At the PET-MAD-S 1.6 (machine-learned potential) level, TaNbC2 (space group P-6m2) shows a K0 of 245 GPa.
At the DFT-PBEsol level, hcp lutecium shows a K0 of 50 GPa. When it is measured, the bulk modulus is 47.6 GPa (hcp).
At the PET-OMAD-S (machine-learned potential) level, AlB2-type magnesium diboride shows a K0 of 153 GPa. Measurements on it find a bulk modulus of 151 GPa (X-ray powder diffraction in diamond anvil cell).
At the MACE-MPA-0 (machine-learned potential) level, TaWMoRh (space group F4̄3m) shows a K0 of 291 GPa.
At the PET-OMAD-S (machine-learned potential) level, Al₃PAsSb (space group Imm2) shows a K0 of 65 GPa.
According to DFT-PBEsol, magnesium germanium nitride (space group R3m) has a K0 of 138 GPa.
At the DFT-PBEsol level, dihafnium silicide (space group I4/mcm) shows a K0 of 151 GPa.
At the DFT-PBEsol level, Na₃LiBr₄ (space group Pm3̄m) shows a K0 of 23 GPa.
At the DFT (r2SCAN) level, Nb3MoN4 (space group P-6m2) shows a K0 of 339 GPa.
At the DFT-PBEsol level, SrGaSnH (space group P3m1) (+1.5% uniaxial strain along [0001]) shows a K0 of 43 GPa.
According to DFT-PBEsol, cubic nickel diarsenide has a K0 of 134 GPa.
At the DFT-PBEsol level, Pb₂NH (space group R3̄m) shows a K0 of 58 GPa.